Calculated properties

Task: estimate the DFT (PBEsol) result for ordered Hf0.4Zr0.6O2 [#139] (under biaxial strain of +3.6% in the (001) plane).
Answer: unit-cell edge length a 3.698 Å, unit-cell edge length c 24.94 Å, D_calc 7.700 g/cm^3, average nearest-neighbour interatomic distance 2.227 Å, shortest center-to-vertex distance in the Zr coordination polyhedron 2.233 Å and longest Zr–X distance (X = first-shell neighbor) 2.235 Å

Task: estimate the DFT-LDA result for PtSTe [#187] (same cell size and shape as WSTe).
Answer: calculated E_gap 0.00 eV

Q: What does PBE+U give for CrLi3B2O6 [#14]?
A: The magnetic moment per atom is 0.25 μB/atom.

Q: What does DFT (PBE) give for Sn2Ni3Cu2 [#8] (ε_biax = +2.4% in the (100) plane, all other strains zero)?
A: The electronic DOS in a window of about ±0.2 eV centered on the Fermi energy is 0.649 states/eV per atom, the E_strain is 12.86 meV atom⁻¹ and the average in-plane stress (σxx + σyy)/2 (tensile > 0) is 5.358 GPa.

Task: estimate the DFT (PBEsol) result for ordered In0.5Ga0.5Te [#140] (uniaxial [001] strain of +1.6%).
Answer: mean strain normal to the load axis -0.471 %

Q: What does DFT (PBEsol) give for PbHfBa2O6 [#123] (under biaxial strain of -0.75% in the (001) plane)?
A: The unit-cell edge length a is 4.179 Å, the unit-cell edge length c is 8.438 Å, the D_calc is 8.522 g/cm^3, the average nearest-neighbour interatomic distance is 2.248 Å, the shortest center-to-vertex distance in the Ba coordination polyhedron is 2.950 Å and the longest Ba–X distance (X = first-shell neighbor) is 2.988 Å.

Task: estimate the DFT (PBE) result for YAl2N3 [P-3m1].
Answer: ε(0) 38.7

Task: estimate the PBE+D3(BJ) result for ordered W0.5Mo0.5SSe [#156] (under biaxial strain of -1.2% in the (0001) plane).
Answer: unit-cell edge length a 3.175 Å, unit-cell edge length c 12.50 Å, D_calc 7.633 g/cm^3, average nearest-neighbour interatomic distance 2.440 Å, shortest center-to-vertex distance in the S coordination polyhedron 2.397 Å and longest S–X distance (X = first-shell neighbor) 2.405 Å

Task: estimate the PET-OMAD-S (machine-learned potential) result for AuCu3-type In3Sc.
Answer: polycrystalline longitudinal sound velocity 3.657 km s⁻¹, transverse elastic wave velocity in the polycrystal 1.899 km s⁻¹ and Debye characteristic temperature from elastic data 225.9 K

Q: What does WC give for LuPtSn2 [P4/mmm]?
A: The electronic DOS in a window of about ±0.2 eV centered on the Fermi energy is 0.466 states/eV per atom and the average Fermi velocity is 6.951 10⁵ m/s.

Task: estimate the PBE+U result for CoMn6LaO12 [#12].
Answer: largest local magnetic moment (spin contribution) 4.030 μ_B

Task: estimate the SCAN result for NbInBa4O8 [#12].
Answer: directional harmonic mean hole mass ⟨1/mh*⟩⁻¹ 1.784 m_0

Task: estimate the DFT (PBE) result for TiCo2Ga [P4/mmm] (on the lattice of TiCo2Al).
Answer: electronic DOS in a window of about ±0.2 eV centered on the Fermi energy 0.549 states/eV per atom, average Fermi velocity 2.936 10⁵ m/s, spin polarization near the Fermi level 31.44 % and largest local magnetic moment (spin contribution) 0.471 μ_B

Q: What does PET-MAD-S 1.6 (machine-learned potential) give for Cu4Cl3Br [P3m1]?
A: The Voigt–Reuss–Hill shear modulus is 10.41 GPa, the E_VRH is 29.48 GPa, the elastic stiffness c11 is 71.10 GPa, the elastic stiffness c12 is 52.09 GPa, the elastic stiffness c13 is 46.81 GPa and the elastic stiffness c33 is 89.00 GPa.

Q: What does Vashishta (force field) give for α-cristobalite silica [#92]?
A: The energy relative to the P6522 phase is -44.09 meV atom⁻¹.

Task: estimate the GFN1-xTB (tight binding) result for Ti5CN4 [#71] (uniaxial [001] strain of -2.4%).
Answer: cell volume per atom 9.2 Å3/atom

Task: estimate the HSE06 hybrid DFT result for Li2TiWO6 [R3] (-2.4% uniaxial strain along [0001]).
Answer: calculated E_gap 4.17 eV

Task: estimate the DFT-LDA result for a nanosheet of MoReSe4 (remark: doubtful: it includes the strain energy of another functional's geometry).
Answer: formation energy -0.40 eV per atom

Q: What does DFT (PBE) give for BaSrCoNiO5 [Pmmm] (at 2 GPa)?
A: The longest Ba–X distance (X = first-shell neighbor) is 2.781 Å and the volume change is -1.639 %.

Q: What does DFT (PBEsol) give for rutile (titanium dioxide) (sheared by +4.5% between the [001] and [100] axes) (remark: doubtful)?
A: The electron effective mass is 0.81 m_0.
Experimentally, unstrained TiO2 (anatase, I41/amd) has an electron mass of 1 m_e (approximate).

Q: What does LAK give for Sb2S [Cmce] (at 4 GPa)?
A: The electronic DOS in a window of about ±0.4 eV centered on the Fermi energy is 0.427 states/eV per atom.

Task: estimate the RPBE result for B1 sodium bromide (under 3 GPa pressure).
Answer: directional harmonic mean hole mass ⟨1/mh*⟩⁻¹ 1.041 m_0

Q: What does WC give for TiSnPb2O6 [#123] (under 6 GPa pressure)?
A: The calculated E_gap is 1.78 eV.

Q: What does DFT (PBE) give for BaSnF6 (barium hexafluorostannate) [#148] (remark: doubtful)?
A: The D_calc is 3.326 g/cm^3 and the unit-cell edge length a is 6.333 Å.

Q: What does r2SCAN meta-GGA give for NaMnZrO4 [Imma]?
A: The largest local magnetic moment (spin contribution) is 3.750 μ_B.

Task: estimate the DFT (PBEsol) result for Cd3PAs [P3m1] (at 2 GPa).
Answer: electronic DOS in a window of about ±0.2 eV centered on the Fermi energy 0.202 states/eV per atom

Q: What does PBE+D3(BJ) give for Bi2O2Se (bismuth oxyselenide) [#139] (uniaxial [001] strain of -3%)?
A: The cell volume per atom is 18.6 Å3/atom.
When unstrained Bi2O2Se (I4/mmm) is measured, the volume is 18.49 Å³/atom (diffraction).

Q: What does MACE-MPA-0 (machine-learned potential) give for Sn2SrPbO6 [#123]?
A: The Voigt–Reuss–Hill shear modulus is 81.79 GPa, the E_VRH is 205.5 GPa and the energy relative to the I-42m phase is 35.36 meV atom⁻¹.

Q: What does DFT (PBEsol) give for alpha-lithium oxide?
A: The cell volume per atom is 8.0 Å3/atom.
Measurements on it find a volume of 8.26 Å³/atom (diffraction).

Task: estimate the DFT-LDA result for BiInAu4 [#146] (uniaxial [0001] strain of -1.5%) (remark: doubtful).
Answer: E_strain 1.118 meV atom⁻¹

Q: What does DFT (PBEsol) give for Pd2Au3In2Ge3 [P2/m] (on the lattice of Pd2Au3In2Sn3)?
A: The average nearest-neighbour interatomic distance is 2.667 Å and the mean first-shell distance ⟨R⟩ for the Ge site is 2.970 Å.

Q: What does PBE+D3(BJ) give for AlGaO3 [#8]?
A: The calculated E_gap is 3.20 eV.
As measured, AlGaO3 (alloy, R-3c) has a band gap of 6.45 eV (film, XPS energy-loss onset).